Computed values

Q: What does HSE06@PBE give for CsSrClI2 (P4/mmm)?
A: The calculated lowest direct bandgap is 5.005 eV.

Task: estimate the RPBE result for CsPbF2I (Pmmm).
Answer: calculated lowest direct bandgap 3.070 eV

Task: estimate the RPBE result for trigonal Li2ZrF6 (+1% biaxial strain in (0001), no Poisson relaxation).
Answer: calculated lowest direct bandgap 7.014 eV

Task: estimate the PBE+D3(BJ) result for WSeS (Cm) (-1% biaxial strain in the (001) plane).
Answer: calculated lowest direct bandgap 1.490 eV
In the lab, WSeS (alloy, P63/mmc) shows an optical gap of 1.77 eV (1 layer, micro-photoluminescence peak).

Task: estimate the GW (G0W0@PBEsol) result for Sb2Se2Te (R-3m).
Answer: calculated lowest direct bandgap 0.319 eV

Task: estimate the HSE06@PBE result for Au3AsS3 (R3m).
Answer: calculated lowest direct bandgap 1.696 eV

Task: estimate the PBEsol result for Pb2TiZrO6 (P4/mmm).
Answer: calculated lowest direct bandgap 2.176 eV

Q: What does GFN1-xTB (tight binding) give for ordered MoS1.5Se0.25Te0.25 (P3m1) (remark: doubtful: it relaxed to a cell whose proportions differ from the given one's by over 8%)?
A: The calculated lowest direct bandgap is 0.874 eV.

Q: What does PBE0@PBE give for alpha-Si3N4?
A: The calculated lowest direct bandgap is 6.937 eV.
In the lab, it shows an optical gap of 5.6 eV (powder, diffuse reflectance edge).

Q: What does PBEsol give for a 2D slab of TiPtSe2Te2 (uniaxial ε = +4% along the shortest lattice translation) (remark: doubtful: the gap is so narrow that the bands may be crossed or inverted)?
A: The calculated lowest direct bandgap is 0.157 eV.

Task: estimate the HSE06 result for Ca2ScVO6 (I4/m) (+2% biaxial strain in (001), no Poisson relaxation).
Answer: calculated lowest direct bandgap 2.800 eV

Q: What does PBE give for ordered Zn0.5Cd0.5Sn2O3 (Cm)?
A: The calculated lowest direct bandgap is 1.391 eV.

Q: What does HSE06@PBE give for RuIn3 (P42/mnm) (-1.5% uniaxial strain along [110])?
A: The calculated lowest direct bandgap is 1.007 eV.

Q: What does optB88-vdW give for HfNBr (Pmmn)?
A: The calculated lowest direct bandgap is 2.299 eV.

Q: What does GW (G0W0@PBE) give for ordered Sn0.125Ge0.125Si0.75 (P-42m) (external pressure of 0.5 GPa)?
A: The calculated lowest direct bandgap is 0.544 eV.

Task: estimate the HSE06 result for CdS (P63mc) (on the lattice of CdSe).
Answer: calculated lowest direct bandgap 1.919 eV
Measurements on unstrained CdS (greenockite, P63mc) find a band gap of 2.4 eV.

Q: What does HSE06@PBE give for ordered Mg0.5Cd0.5Cl2 (P2/m)?
A: The calculated lowest direct bandgap is 5.164 eV.

Task: estimate the r2SCAN0 result for ZrSn3Se8 (P-3m1) (-1.5% uniaxial strain along [1-100]).
Answer: calculated lowest direct bandgap 1.552 eV

Task: estimate the PBE result for cubic SnTiO3 (Pm-3m).
Answer: calculated lowest direct bandgap 1.005 eV

Q: What does LDA give for Cd2ZnSSe2 (Cm) ((100) biaxial strain, ε = -1%)?
A: The calculated lowest direct bandgap is 0.511 eV.

Task: estimate the HSE06 result for Sr3HfTi2O9 (P-3m1) ((0001) biaxial strain, ε = -1.5%).
Answer: calculated lowest direct bandgap 4.052 eV

Q: What does PBE give for Pb2BiNbO6 (Amm2) (-3% biaxial strain in (010), no Poisson relaxation)?
A: The calculated lowest direct bandgap is 1.931 eV.

Q: What does RPBE give for hexagonal WO3 (P6/mmm)?
A: The calculated lowest direct bandgap is 1.349 eV.
In the lab, WO3 (P21/c) shows a smallest direct gap of 3.5 eV (direct optical gap, photoelectrochemical).

Q: What does HSE06@PBE give for β-Li3PO4 (Pmn21) (uniaxial [001] strain of +0.8%)?
A: The calculated lowest direct bandgap is 7.757 eV.
In experiments on unstrained Li3PO4 (γ, Pnma), the band gap is 8.0 eV (single crystal).

Q: What does HSE06@PBE give for SnSi2O6 (C2) ((100) biaxial strain, ε = +1.2%)?
A: The calculated lowest direct bandgap is 5.407 eV.

Task: estimate the HSE06@PBE result for LaLuO3 (P-3m1).
Answer: calculated lowest direct bandgap 5.482 eV
In the lab, LaLuO3 (perovskite, Pnma) shows an optical gap of 5.6 eV.

Task: estimate the PBE+D3(BJ) result for Hf3ZrS6Se2 (Pm) (+1.5% biaxial strain in the (001) plane).
Answer: calculated lowest direct bandgap 0.722 eV

Task: estimate the PBE0+D4 result for Cd4Zn2S5Te (P3m1) (at 0.5 GPa).
Answer: calculated lowest direct bandgap 1.784 eV

Q: What does HSE06@PBE give for In4Ga3BN8 (Pm)?
A: The calculated lowest direct bandgap is 1.272 eV.

Task: estimate the r²SCAN result for SiTeO4 (Cmmm).
Answer: calculated lowest direct bandgap 1.169 eV

Task: estimate the HSE06@PBE result for MgZn3O4 (P3m1) (+1% biaxial strain in the (0001) plane, other dimensions held).
Answer: calculated lowest direct bandgap 2.829 eV
As measured, MgZn3O4 (alloy, P63mc) has a band gap of 3.83 eV (film, optical absorption).

Q: What does HSE06@PBE give for Be3ZnO3Se (Pm)?
A: The calculated lowest direct bandgap is 1.289 eV.